In experiments on Ag2MoO4 (Fd-3m), the formation enthalpy is -840.9 kJ/mol. r²SCAN+rVV10 predicts that Ag2MoO4 [Fd-3m] has a formation energy of -1.32 eV per atom.